ordered In0.375Al0.375Ga0.25As in Pm, No. 6
functional: LDA
mean bond length at the Ga site for 4-fold coordination: 2.455 angstrom
mean bond length at the Al site for 4-fold coordination: 2.451 angstrom

CsLaS2 in R-3m, No. 166, Sb_{S} defect, 1 of 14 replaced
functional: LAK
total spin moment per cell: 1 μB
largest local spin magnetic moment μ_spin: 0.282 μB

Hf4ZrTi2IrSi8 in Pm, No. 6
functional: AM05
remark: doubtful: it includes the strain energy of another functional's geometry
ΔH_mix relative to Hf4Ti3IrSi8 (Pm) and Hf4Zr3IrSi8 (Pm): -0.614 meV atom⁻¹

Y2ZnS4 in Fd-3m, neutral Y-on-Zn antisite, 28-atom cell
functional: LDA
calculated largest Eg near the Fermi energy: 1.029 eV
calculated electronic gap between occupied and empty levels: 0.000 eV

Ba2HfPbO6 in P4/mmm, No. 123
functional: PBE
unit-cell parameter a: 4.271 angstrom
cell parameter along the c axis: 8.524 angstrom
theoretical density: 8.076 g/cm3
mean NN distance: 2.288 angstrom
mean bond length at the Pb site for 6-fold coordination: 2.155 angstrom

Ge2Sn in P-3m1, No. 164, (11-20) slab, H-passivated thin film, t = 8.4 Å
functional: r²SCAN
electron affinity χ: 3.58 eV

InGaNSb in P3m1, No. 156
functional: PBEsol
atomic volume: 21.4 Å³ per atom

AgTlTe in Pnma, No. 62
functional: PBEsol
formation energy per atom: -0.17 eV per atom
lab value: formation enthalpy -64 kJ/mol (at 298 K, by electromotive force measurements)